DFT results

According to DFT-r2SCAN, a neutral vacancy on the Ir sublattice (V_Ir) in AgIrSi2 (space group Pmn21) (32-atom host supercell) has a density of electronic states g(E) within roughly 0.4 eV on either side of the Fermi level of 0.296 states/eV per atom.

At the DFT-PBEsol level, the (110) facet of zinc-blende cadmium(II) sulfide (space group F-43m) (8.3 Å thick film) shows a CBM depth below vacuum of 4.3 eV. In experiments on CdS (P63mc), the electron affinity is 4.5 eV.

At the DFT-PBEsol level, GaInP2 (space group Cm) shows a direction-averaged hole mass mh (harmonic mean) of 0.180 m0.

At the RPBE level, the (110) facet of MnMgN2 (space group I-42d) (4.8 Å thick film) (remark: doubtful) shows a work function of 3.7 eV.

According to PBE+D3(BJ), a sheet of HfNI (space group R-3m) (1 layer) has an energy of cleavage of 0.4 J m-2.

At the DFT-PBE level, the (100) facet of ZnMgO2 (space group Pmn21) (6.6 Å thick film) shows an ionization potential (IP) of 5.8 eV.

At the DFT-PBEsol level, CuAg (space group P3m1) shows a bulk modulus of 135 GPa.

According to PBE0@PBE, the (11-20) surface of AlH3 (space group R-3c) (6.7 Å film) has a calculated smallest direct gap of 4.358 eV. Experiment gives bulk AlH3 (R-3c) an optical gap of 3.72 eV (powder, UV-vis diffuse reflectance absorption edge).

According to revPBE+D3(BJ), a neutral vacancy on the Al sublattice (V_Al) (next to 4 As) in Al3PAs2 (space group P3m1) (24-atom cell, chemical potentials of the pure elements) (remark: doubtful) has a formation energy of 3.7 eV.

According to PET-OMat-S (machine-learned potential), Al2GaIn2N5 (space group Imm2) has a volume of 13 Å3/atom.

At the DFT-PBEsol level, the (010) facet of GaIn2P2As (space group Imm2) (18.4 Å thick film) shows a surface energy of 0.7 J m-2.

At the DFT-PBE level, the (11-20) facet of AlInO3 (space group R3c) (10.4 Å thick film) shows a surface energy of 1.2 J m-2.

According to DFT-PBE, Al2Ga3As5 (space group R3m) has an a of 4.059 Å and a cell length c of 49.67 Å.

At the DFT-PBEsol level, a C substitutional on N (C_N) (site 2 of 4) in GeSi2N4 (space group Cc) (12.5% C-doped) (remark: doubtful) shows a net spin magnetic moment per cell of 0.200 μB and a largest local spin magnetic moment μ_spin of 0.047 μB.

At the DFT-PBEsol level, strontium magnesium tetrafluoride (SrMgF4) (space group P4/mmm) shows an a of 3.755 Å, a cell length c of 5.511 Å, a mass density of 4.017 g/cc, a ⟨dNN⟩ of 2.271 Å and a mean Mg–neighbor distance (8 nearest neighbors) of 2.240 Å. In the lab, SrMgF4 (Cmcm) shows a density of 3.9 g/cm³ (X-ray density, X-ray powder diffraction).

According to DFT-r2SCAN, Hg2ZnCd2MgO6 (space group Cm) (remark: doubtful: it includes the strain energy of another functional's geometry) has an enthalpy of formation of -1.2 eV/atom.